| Crystal | Space group | System | Functional | Remark | Result | experiment |
|---|---|---|---|---|---|---|
| SnWS<sub>2</sub>Se<sub>2</sub> | P3m1 | - | PBE+D3(BJ) | - | mass per unit volume 6.945 g/cm³; average nearest-neighbor distance 2.552 Å; lattice constant a 3.425 Å; c-axis lattice parameter 12.35 Å; ⟨d<sub>NN</sub>⟩ (W site, 6-fold coordination) 2.519 Å | - |
| Cu<sub>2</sub>CdGeTe<sub>4</sub> | I-4 | (110)-plane biaxial strain: -0.75% | DFT (PBE) | - | volume per atom 29 Å^3/atom | - |
| barium strontium titanium oxide (BaSrTi<sub>2</sub>O<sub>6</sub>) | P4mm | (110)-plane biaxial strain: +2% | DFT (PBEsol) | - | calculated bandgap energy 1.8 eV | Ba0.5Sr0.5TiO3 (alloy, Pm-3m): optical gap = 3.2 eV (film, spin-coated at 8000 rpm on Si(100), annealed 850 C, reflectance Tauc plot) |
| Li9Sn4 | P63/mmc | +0.8% biaxial strain in the (0001) plane | DFT (PBE) | - | relative change in the (0001) interplanar spacing -0.030 % | - |
| Sn<sub>4</sub>Ge<sub>2</sub>Se<sub>3</sub>Te<sub>3</sub> | P2/m | under 4 GPa pressure | DFT (PBEsol) | - | volume per atom 25 Å^3/atom | - |
| tungsten niobium oxide (WNbO<sub>4</sub>) | Cmmm | - | DFT (PBE) | - | mean density of states in a window of roughly ±0.2 eV centred on E<sub>F</sub> 0.504 states/eV per atom | - |
| CdGeAs<sub>2</sub> | I-42d | lattice parameters set to CdSiAs<sub>2</sub> values | optB88-vdW | without LO-TO splitting | maximum zone-center phonon frequency (no LO-TO splitting) 263 cm-1 | CdGeAs2 (I-42d): highest zone-centre phonon = 274 cm⁻¹ (at room temperature, by Raman scattering, on a slice of an ingot) |
| Hg2SSe | R-3m | - | DFT-LDA | - | ΔH<sub>f</sub> -0.3 eV/atom | - |